- TiSiO4 (titanium orthosilicate) in #119: MACE-MPA-0 (machine-learned potential) (remark: doubtful: the cell's symmetry or starting geometry may have kept it from a lower structure) incompressibility 105 GPa
- In2Cd in #225: PET-OMAD-S (machine-learned potential) incompressibility 39 GPa
- D022 niobium trialuminide in #139: PET-OMAD-S (machine-learned potential) incompressibility 115 GPa
- Zn2TeSe in #115: DFT (PBEsol) incompressibility 55 GPa
- TaP (tantalum phosphide) in #109, at 4 GPa: DFT (PBEsol) incompressibility 236 GPa; vs measured: TaP (I41md) at ambient pressure: bulk modulus = 225 GPa (synchrotron XRD in a diamond anvil cell)
- AlBP2 in #115, biaxial ε_∥ = -0.75%, (110) plane: DFT (PBEsol) incompressibility 120 GPa
- gamma-molybdenum monocarbide, at 10 GPa: PET-OMAD-S (machine-learned potential) incompressibility 367 GPa
- hcp scandium: r2SCAN meta-GGA incompressibility 55 GPa; vs measured: bulk modulus = 56.6 GPa (hexagonal)
- PdSr2Se3 in #71: SevenNet-l3i5 (machine-learned potential) incompressibility 45 GPa
- hexagonal SnPt: PET-OMAD-S (machine-learned potential) incompressibility 134 GPa
- SnHfO4 in #109: DFT (PBEsol) incompressibility 208 GPa
- fcc rhenium: DFT (PBEsol) incompressibility 390 GPa; vs measured: Re (hcp, P63/mmc): bulk modulus = 372 GPa